Calculated properties

Crystal	Symmetry	Case	Theory	Remark	Result	measured
Mg-V-Ga compound Mg3V2Ga	Fd-3m	-	PBE	-	mean atomic volume 19.0 A^3/atom	-
elpasolite Rb2NaAlF6	-	-	r2SCAN	-	mean atomic volume 14.1 A^3/atom	-
Al3PAs2	P63mc	-	PET-OMat-S+D3(BJ) (machine-learned potential)	-	lowest Γ-point phonon frequency excluding acoustic modes (imaginary reported as negative) 45.55 cm^-1	-
titanium oxide TiO2	Pnma	sheared by +2.25% between the [100] and [010] axes	r2SCAN	-	directionally averaged hole effective mass (harmonic mean) 2.881 m₀; ΔE vs. the undeformed cell 0.743 meV/atom; tangential stress 0.554 GPa	unstrained TiO2 (anatase, I41/amd): hole mass 0.8 m_e
rhombohedral BiFeO3	R3c	-1.6% uniaxial deformation along [0001]	PBE	not the ground state	lattice parameter a 5.571 Å; unit-cell parameter c 13.62 Å; ρ 8.511 g cm⁻³; nearest-neighbor distance averaged over all atoms 2.057 Å; shortest bond length from O to its first coordination sphere 1.980 Å; maximum first-shell O–neighbour separation r_max 2.037 Å	unstrained BiFeO3 (R3c): density 8.4 g/cm³; unstrained BiFeO3 (R3c): a = 5.572, c = 13.853 Å (295 K, X-ray powder diffraction)
SiC	R-3m	-	GFN1-xTB (tight binding)	-	modulus of rigidity (Hill average) 124.9 GPa; polycrystalline Young's modulus (Hill) 309.2 GPa; C11 381.8 GPa; C12 105.6 GPa; C13 84.96 GPa	SiC (phase not stated): shear modulus 170 GPa (polycrystal, 298 K), Young's modulus 430 GPa
rhenium tungsten oxide ReW2O9	P-3m1	-3% uniaxial deformation along [11-20]	LDA	-	mean atomic volume 13.3 A^3/atom	-
Sn3SiO8	Immm	-	HSE06@PBE	-	computed lowest direct bandgap 3.268 eV	-
VAsCl	Amm2	-0.8% uniaxial deformation along [001]	PBE+D3(BJ)	-	density of states N(E) averaged over approximately E_F ± 0.4 eV 0.701 states/eV per atom; largest atomic spin magnetic moment 1.305 Bohr magnetons; ΔE vs. the undeformed cell 0.267 meV/atom; longitudinal stress in uniaxial tension (+) or compression (−) -0.603 GPa	-
Ru-Ir-Ni compound Ru2IrNi	Pmm2	+1% uniaxial deformation along [100]	PBEsol	-	density of states N(E) averaged over approximately E_F ± 0.2 eV 1.168 states/eV per atom; mean carrier speed at the Fermi energy 3.141 10⁵ m/s; ΔE vs. the undeformed cell 1.542 meV/atom; longitudinal stress in uniaxial tension (+) or compression (−) 4.032 GPa	-
magnesium cadmium zinc telluride Mg2CdZnTe4	Cm	-	PBE	-	enthalpy of formation -0.66 eV per atom	-
Cd4N	Pm-3m	-	PW91	-	mean atomic volume 20.6 A^3/atom	-
Ba2ZrPbO6	P4/mmm	-1% uniaxial strain along [001]	r2SCAN	-	mean atomic volume 15.2 A^3/atom	-
hexagonal MoSi2	-	(0001) in-plane biaxial strain of +3%, no out-of-plane cell relaxation	r2SCAN	-	computed lowest direct bandgap 0.527 eV	-
Sn4S7Se	Pm	+1.5% uniaxial deformation along [100]	PBE+D3(BJ)	doubtful	directionally averaged hole effective mass (harmonic mean) 0.676 m₀	-
zinc oxide ZnO	-	external pressure of 2 GPa	HSE06@PBE	-	computed lowest direct bandgap 2.599 eV	ZnO (adamantine, P63mc) at ambient pressure: band gap 3.3 eV (300 K)